DFT results

| formula | space group | case | measured | theory | remark | theoretical band-gap energy [eV] |
|---|---|---|---|---|---|---|
| Ca$_2$N (11$\bar{2}$0) surface | R$\bar{3}$m, no. 166 | 10.7 Å thin film | - | DFT-LDA | - | 0.0 |
| GaVC2 | P6_3mc | - | - | HSE06 hybrid DFT | - | 0.9 |
| ferroelectric LiNbO$_3$ (11$\bar{2}$0) surface | R3c, no. 161 | 5.1 Å thin film | bulk LiNbO3 (R3c): optical gap 3.78 eV | PBE0@PBE | - | 6.2 |
| BN | P-6m2 | - | optical gap 6.04 eV (deep-UV cryogenic micro-photoluminescence of the exciton) | r2SCAN meta-GGA | - | 4.9 |
| ordered Ge$_{0.5}$Si$_{0.5}$O$_2$ (001) surface | P2$_1$/c, no. 14 | 9.4 Å thin film | - | PBE0@PBE | - | 5.1 |
| In$_2$GaAlN$_4$ (11$\bar{2}$0) surface | P3m1, no. 156 | 6.7 Å thin film | - | HSE06@PBE | - | 1.8 |
| LiGaSe2 | I-42d | (110) surface, 4.2 Å film | bulk LiGaSe2 (I-42d): band gap 3.4 eV (powder, optical band gap) | vdW-DF2 | - | 2.6 |
| As$_2$Se$_3$ | C2/m, no. 12 | nanosheet, number of layers: 1 | bulk As2Se3 (amorphous): optical gap 1.76 eV (Tauc plot) | rev-vdW-DF2 | - | 0.8 |
| Si$_2$CGe (11$\bar{2}$0) surface | P3m1, no. 156 | 6.8 Å thin film | - | DFT (PBE) | doubtful: the gap is so narrow that the bands may be crossed or inverted | 0.1 |
| RhTaO$_4$ (110) surface | I4$_1$md, no. 109 | 4.7 Å thin film | - | revTPSS | - | 1.0 |
| Sb4SSe2Te3 | Cm | sheet, 2 layers | - | HSEsol | - | 0.4 |
| rocksalt CsH | - | - | band gap 4.4 eV (at zero pressure) | PBE0 | - | 3.3 |
| ordered TaGa$_{0.5}$Al$_{0.5}$ | Pmmm, no. 47 | - | - | DFT (PBE) | - | 0.0 |
| Ga$_2$AlPAs$_2$ (100) surface | I$\bar{4}$m2, no. 119 | 4.0 Å thin film | - | PW91 | - | 1.7 |
| ScGaAlN$_3$ (010) surface | Imm2, no. 44 | 8.8 Å thin film | - | HSE06 hybrid DFT | - | 3.2 |
| AgZr2 | I4/mmm | (001) surface, 12.1 Å film | - | DFT (PBEsol) | - | 0.0 |